[HSE06 hybrid DFT] orthorhombic Bi3FeO7 in C2221: calculated bandgap energy = 0.09 eV
[r2SCAN meta-GGA] tetragonal Y2O2Te in I4/mmm: calculated bandgap energy = 1.44 eV
[r2SCAN+rVV10] orthorhombic GaAl4Sb5 in Imm2: calculated bandgap energy = 1.28 eV; vs observed: Al0.8Ga0.2Sb (alloy, F-43m): band gap 1.49 eV (300 K, cast ingot, p-type 8.6e17 to 2.8e18 cm-3, optical)
[r2SCAN meta-GGA] monoclinic Ba3O2Br in P21/m: calculated bandgap energy = 0.00 eV
[r2SCAN+rVV10] cubic Cu4TiTe4 in P-43m: calculated bandgap energy = 1.16 eV
[r2SCAN meta-GGA] monoclinic SrTaF7 in P21/m: calculated bandgap energy = 6.31 eV
[HSE06 hybrid DFT] SrCuScS3 in Cmcm: calculated bandgap energy = 1.93 eV; vs observed: band gap 2.24 eV (powder, diffuse reflectance)
[HSE06 hybrid DFT] monoclinic Li5NbO5 in C2/m: calculated bandgap energy = 5.07 eV
[r2SCAN+rVV10] orthorhombic Ra2MgO3 in Immm: calculated bandgap energy = 1.52 eV
[r2SCAN+rVV10] orthorhombic Hg2CdTe3 in Imm2: calculated bandgap energy = 0.05 eV
[r2SCANh] Tb3AuO6 in P-1 (remark: 4f levels left out): calculated bandgap energy = 3.23 eV
[HSE06 hybrid DFT] anti-Ruddlesden-Popper Ca4Sb2O: calculated bandgap energy = 1.56 eV
[HSE06 hybrid DFT] monoclinic Nb3Se5Br7 in P21/m: calculated bandgap energy = 1.89 eV
[r2SCAN meta-GGA] ZrTi2Bi in Cmcm: calculated bandgap energy = 0.00 eV
[r2SCAN meta-GGA] rhombohedral Ba3(PO4)2 in R-3m: calculated bandgap energy = 5.94 eV
[evGW0] trigonal ZnHfN2 in P3m1: calculated bandgap energy = 3.50 eV